First-principles data

With r2SCAN+U+rVV10, we obtain for MoBr3 in P63/mcm a volume of 29.9 Å^3/atom. In the lab, MoBr3 (Pmmn) shows a volume of 28.70 Å³/atom (298 K, diffraction).
Calculations on Sn2PdLa in Cmcm with DFT-r2SCAN yield a volume of 25.4 Å^3/atom.
Calculations on BeLi2OF2 in R3m with PBE0 yield a volume of 7.5 Å^3/atom.
With r2SCAN+rVV10, we obtain for BiRa2I in Fd-3m a volume of 50.4 Å^3/atom.
Calculations on SrMnP2O8 in C2/c with r2SCAN+U yield a volume of 12.3 Å^3/atom.
With HSEsol, we obtain for NaBiTe2 in R-3m a volume of 31.8 Å^3/atom.
Calculations on PtPbF6 in R-3 with DFT-r2SCAN yield a volume of 13.1 Å^3/atom.
Calculations on Cs2KAgF6 in Fm-3m with DFT-r2SCAN yield a volume of 19.5 Å^3/atom. Measurements on it find a volume of 19.31 Å³/atom (diffraction).
Calculations on lithium perchlorate in I41/amd with rev-vdW-DF2 yield a volume of 11.9 Å^3/atom. In the lab, LiClO4 (Pnma) shows a volume of 12.05 Å³/atom (diffraction).
With DFT-r2SCAN, we obtain for Au3Na2KSe3 in P21/m a volume of 26.8 Å^3/atom.
With DFT-r2SCAN, we obtain for KTlI2 in Cm a volume of 48.1 Å^3/atom.
With r2SCAN+rVV10, we obtain for AgSbTe2 in I-42d a volume of 36.4 Å^3/atom. In experiments on AgSbTe2 (P4/mmm), the volume is 27.91 Å³/atom (293 K, diffraction).
Calculations on FeMnSb2 in P-3m1 with DFT-r2SCAN yield a volume of 20.5 Å^3/atom.
With DFT-PBE, we obtain for WLa2O6 in C2/c a volume of 15.3 Å^3/atom. Experimentally, WLa2O6 (Pmn21) has a volume of 15.04 Å³/atom (298 K, diffraction).
With DFT-r2SCAN, we obtain for Ba2SrTeO6 in I4/m a volume of 15.9 Å^3/atom.
Calculations on Pd2MgCa6 in Immm (spin-restricted) with DFT-r2SCAN yield a volume of 30.6 Å^3/atom.